Calculated properties

## CoF3Rb (Pm-3m)
BEEF-vdW results
remark: without LO-TO splitting
maximum zone-center phonon frequency (no LO-TO splitting): 301 1/cm
experiment: highest zone-centre phonon = 372.6 cm⁻¹ (infrared reflectivity fit)

## monoclinic Ga2S3 (Cc)
AM05 results
remark: without LO-TO splitting
maximum zone-center phonon frequency (no LO-TO splitting): 395 1/cm
experiment: highest zone-centre phonon = 407 cm⁻¹ (powder, Raman scattering)

## ISbSe (Pnma)
r²SCAN+D3 results
remark: without LO-TO splitting
maximum zone-center phonon frequency (no LO-TO splitting): 220 1/cm
experiment: ISbSe (Pnma): highest zone-centre phonon = 207 cm⁻¹ (film, Raman)

## As3Sn4 (R-3m)
revPBE+D3 results
remark: without LO-TO splitting
maximum zone-center phonon frequency (no LO-TO splitting): 170 1/cm
experiment: As3Sn4 (R3m): highest zone-centre phonon = 178 cm⁻¹ (single crystal, polarized Raman)

## zinc-blende BP (F-43m)
HSEsol results
remark: without LO-TO splitting
maximum zone-center phonon frequency (no LO-TO splitting): 850 1/cm
experiment: highest zone-centre phonon = 794 cm⁻¹ (zinc blende, 300 K, Raman scattering)

## kyawthuite (BiSbO4) (C2/c)
DFT (PBEsol) results
remark: without LO-TO splitting
maximum zone-center phonon frequency (no LO-TO splitting): 733 1/cm
experiment: highest zone-centre phonon = 783 cm⁻¹ (powder, Raman)

## niningerite (MgS)
vdW-DF-cx results
remark: without LO-TO splitting
maximum zone-center phonon frequency (no LO-TO splitting): 240 1/cm
experiment: highest zone-centre phonon = 240 cm⁻¹ (infrared spectroscopy)

## ZrSiS (P4/nmm)
RPBE results
remark: without LO-TO splitting
maximum zone-center phonon frequency (no LO-TO splitting): 334 1/cm
experiment: highest zone-centre phonon = 347 cm⁻¹ (tetragonal PbFCl-type, single crystal, 300 K, Raman spectroscopy)

## YAG (Y3Al5O12) (Ia-3d)
PET-MAD, harmonic, on a structure that the potential relaxed and DFT didn't results
remark: without LO-TO splitting
maximum zone-center phonon frequency (no LO-TO splitting): 852 1/cm
experiment: highest zone-centre phonon = 857 cm⁻¹ (garnet, powder, 300 K, Raman spectroscopy)

## layered CoLiO2
LAK results
remark: without LO-TO splitting
maximum zone-center phonon frequency (no LO-TO splitting): 600 1/cm
experiment: highest zone-centre phonon = 595 cm⁻¹ (rhombohedral layered, Raman spectroscopy)

## T′-phase CuNd2O4
revPBE+D3 results
remark: without LO-TO splitting
maximum zone-center phonon frequency (no LO-TO splitting): 506 1/cm
experiment: highest zone-centre phonon = 511 cm⁻¹ (tetragonal T' structure, single crystal, infrared reflectivity)

## 3C-SiC (F-43m)
optB86b-vdW results
remark: without LO-TO splitting
maximum zone-center phonon frequency (no LO-TO splitting): 780 1/cm
experiment: highest zone-centre phonon = 797.5 cm⁻¹ (3C (zinc blende), 292 K, FTIR reflectance)

## B1 FRb
MS2 results
remark: without LO-TO splitting
maximum zone-center phonon frequency (no LO-TO splitting): 146 1/cm
experiment: highest zone-centre phonon = 156 cm⁻¹ (far-infrared reflection)

## bismoclite (BiClO)
rev-vdW-DF2 results
remark: without LO-TO splitting
maximum zone-center phonon frequency (no LO-TO splitting): 463 1/cm

## INa (Fm-3m)
BLYP results
remark: without LO-TO splitting
maximum zone-center phonon frequency (no LO-TO splitting): 82 1/cm
experiment: INa (Fm-3m): highest zone-centre phonon = 115 cm⁻¹ (film, far-infrared transmission)

## Cs2O4S (Pnma)
PBE0 results
remark: without LO-TO splitting
maximum zone-center phonon frequency (no LO-TO splitting): 1163 1/cm

## cubic Cl6Cs2FeNa
vdW-DF2 results
remark: without LO-TO splitting
maximum zone-center phonon frequency (no LO-TO splitting): 261 1/cm
experiment: highest zone-centre phonon = 299.7 cm⁻¹ (single crystal, 110 K, polarised Raman scattering)

## Br3Cr (R-3)
PET-OMat, harmonic, on a structure that the potential relaxed and DFT didn't results
remark: without LO-TO splitting
maximum zone-center phonon frequency (no LO-TO splitting): 285 1/cm
experiment: highest zone-centre phonon = 278 cm⁻¹ (rhombohedral BiI3 type, single crystal, Raman spectroscopy)

## Ag2O4W (Pnn2)
B3LYP results
remark: without LO-TO splitting
maximum zone-center phonon frequency (no LO-TO splitting): 901 1/cm
experiment: Ag2O4W (Fd-3m): highest zone-centre phonon = 912 cm⁻¹ (powder, micro-Raman)

## chalcopyrite CuFeS2
DFT (PBE) results
remark: without LO-TO splitting
maximum zone-center phonon frequency (no LO-TO splitting): 357 1/cm

## wolframite-type O4WZn
DFT (PBEsol) results
remark: without LO-TO splitting
maximum zone-center phonon frequency (no LO-TO splitting): 880 1/cm
experiment: highest zone-centre phonon = 906 cm⁻¹ (Raman spectroscopy)

## Fe12O19Sr (P63/mmc)
r²SCAN+D3 results
remark: D3 may have made this false; without LO-TO splitting
maximum zone-center phonon frequency (no LO-TO splitting): 707 1/cm
experiment: Fe12O19Sr (hexagonal M-type hexaferrite, P63/mmc): highest zone-centre phonon = 734 cm⁻¹ (film, 300 K, Raman)

## AlTi4N3 (P63/mmc)
RPBE results
remark: without LO-TO splitting
maximum zone-center phonon frequency (no LO-TO splitting): 579 1/cm
experiment: highest zone-centre phonon = 592 cm⁻¹ (300 K, Raman scattering)

## rock-salt NbC (Fm-3m)
revPBE results
remark: without LO-TO splitting
maximum zone-center phonon frequency (no LO-TO splitting): 508 1/cm
experiment: zone-centre TO phonon = 17 THz (zone-centre optical mode, TO and LO not distinguished)

## wurtzite OZn (P63mc)
PET-MAD, harmonic, on a structure that the potential relaxed and DFT didn't results
remark: without LO-TO splitting
maximum zone-center phonon frequency (no LO-TO splitting): 545 1/cm
experiment: highest zone-centre phonon = 552 cm⁻¹ (the silent B1 mode, at 10 K, by inelastic neutron scattering, on a single crystal)

## K2CrO4 (Pnma)
BLYP results
remark: it relaxed far from the starting structure; without LO-TO splitting
maximum zone-center phonon frequency (no LO-TO splitting): 912 1/cm

## magnetite (Fe3O4) (Fd-3m)
PBE+D3 results
remark: D3 may have made this false; without LO-TO splitting
maximum zone-center phonon frequency (no LO-TO splitting): 616 1/cm
experiment: highest zone-centre phonon = 668 cm⁻¹ (inverse spinel, A1g Raman mode, Raman spectroscopy)

## Cu3N (Pm-3m)
AM05 results
remark: without LO-TO splitting
maximum zone-center phonon frequency (no LO-TO splitting): 671 1/cm
experiment: Cu3N (cubic anti-ReO3, Pm-3m): highest zone-centre phonon = 629.1 cm⁻¹ (film, FTIR reflectivity and transmissivity)

## rhombohedral Bi2Te3 (R-3m)
HSE06 hybrid DFT results
remark: without LO-TO splitting
maximum zone-center phonon frequency (no LO-TO splitting): 148 1/cm
experiment: highest zone-centre phonon = 134 cm⁻¹ (single crystal, 298 K, A1g Raman mode, bulk, Raman spectroscopy)

## zinc-blende ClCu
PBE0 results
remark: without LO-TO splitting
maximum zone-center phonon frequency (no LO-TO splitting): 147 1/cm
experiment: highest zone-centre phonon = 166 cm⁻¹ (4.2 K, inelastic neutron scattering)

## Ba2CuO6Te (C2/m)
r²SCAN+rVV10 results
remark: without LO-TO splitting
maximum zone-center phonon frequency (no LO-TO splitting): 707 1/cm

## rock-salt NaCl (Fm-3m)
optB86b-vdW results
remark: without LO-TO splitting
maximum zone-center phonon frequency (no LO-TO splitting): 174 1/cm
experiment: NaCl (Fm-3m): highest zone-centre phonon = 164 cm⁻¹ (film, far-infrared transmission)